Simulation summary

With PBE, we obtain for RuCoSi2 (P21) (+1.2% shear strain between [010] and [100]) a net moment of 0.24 μB per atom. Calculations on Ca5MnAl4Ge5 (P3m1, No. 156) with PBE yield a net moment of 0.26 μB per atom. Calculations on PdNi3 (R-3m, No. 166) with SCAN yield a net moment of 0.67 μB per atom. Measurements on Ni0.75Pd0.25 (alloy, Fm-3m) find a saturation moment per atom of 0.59 μB. With r2SCAN, we obtain for VTaO4 (I-4m2, No. 119) (spins ferromagnetic) a net moment of 0.33 μB per atom. With PBE+U, we obtain for CrNbO4 (I41md, No. 109) a net moment of 0.50 μB per atom. Calculations on FeCo2 (R3m, No. 160) (+1.5% biaxial strain in the (10-10) plane) with PBEsol yield a net moment of 1.87 μB per atom. With PBEsol, we obtain for 2H-BaMnO3 (P63/mmc) (at 4.5 GPa) (remark: not the ground state) a net moment of 0.59 μB per atom. With rev-vdW-DF2, we obtain for WReTe4 (P-6m2, No. 187) a net moment of 0.07 μB per atom. With PBE, we obtain for low-temperature 4H-SrMnO3 (-1.5% biaxial strain in the (001) plane) (remark: not the ground state) a net moment of 0.60 μB per atom. With AM05, we obtain for ThCr2Si2-type LaCo2P2 (I4/mmm, No. 139) (spins ferromagnetic) a net moment of 0.14 μB per atom. As measured, LaCo2P2 (tetragonal, I4/mmm) has a saturation moment per atom of 0.156 μB (magnetic measurement). With PBEsol, we obtain for RuCo2Cu (Cm, No. 8) (-3% biaxial strain in the (100) plane) a net moment of 0.83 μB per atom. Calculations on MoVTe4 (P-6m2, No. 187) (+1.5% biaxial strain in the (0001) plane, other dimensions held) with rev-vdW-DF2 yield a net moment of 0.15 μB per atom.